formula, symmetry, functional, remark, result, experimental value
1T-PdSe2, P-3m1, HSE06, without LO-TO splitting, ω_max(Γ) 248 cm⁻¹, "PdSe2 (orthorhombic puckered pentagonal layered, Pbca): highest zone-centre phonon = 271.5 cm⁻¹ (300 K, Raman)"
AuCu4Li5, Cmmm, r2SCAN, -, lowest ω_opt(Γ) (< 0 if imaginary) 53.71 cm⁻¹, -
KPSr, F-43m, PBEsol, -, formation energy from the elements -0.66 eV/atom, -
Mg2Pt, C2/c, r2SCAN, -, formation energy from the elements -0.65 eV/atom, "Mg2Pt (I4/mcm): formation enthalpy = -195.6 kJ/mol (powder, 298 K, solution calorimetry in tin)"
ThSi2-type BaGe2, I41/amd, HSE06, -, calculated bandgap energy 0.00 eV, "BaGe2 (orthorhombic, Pnma): band gap = 1.0 eV"
Rh2TiY, P4/mmm, HSE12s, -, volume 17.0 Å3/atom, -
F4Rb2Ta, Fmmm, HSE06, -, formation energy from the elements -2.08 eV/atom, -
RuTeTi, F-43m, GW (G0W0@r2SCAN), -, calculated bandgap energy 1.24 eV, -
Nb2V3Zn, Amm2, HSE06, -, formation energy from the elements 0.02 eV/atom, -
o-HfO2, Pca2_1, HSE06, -, calculated bandgap energy 6.05 eV, HfO2 (phase not stated): band gap = 5.8 eV (approximate value)
B1 AlN, -, HSE06+BSE, -, BSE refractive index at 589 nm 2.360, AlN (P63mc): refractive index = 2.2
Au2HgS3SnTe, Cm, HSE06, doubtful: it includes the strain energy of another functional's geometry, formation energy from the elements -0.14 eV/atom, -
AlTa2W, P4_2/mmc, r2SCAN-L, -, electronic density of states near the Fermi level (within about 0.2 eV) 1.218 states/eV per atom, -
Cu2PdZn3, P4/mmm, r2SCAN, -, "electronic density of states near the Fermi level (within about 0.2 eV) 0.285 states/eV per atom; direction-averaged ωp 8.170 eV; free-carrier plasma energy in the ab plane 8.416 eV; ħω_p,c 7.653 eV; (ρλ)_avg over directions 8.225 10⁻¹⁶ Ω m²; in-plane ρλ product 7.594 10⁻¹⁶ Ω m²", -
Cd2GeO4, C2/m, rSCAN, -, me* 0.19 m_e, Cd2GeO4 (amorphous): electron mass = 0.33 m_e
Eu2Cu2In, Immm, PET-OMat-S (machine-learned potential), -, formation energy from the elements -0.30 eV/atom, -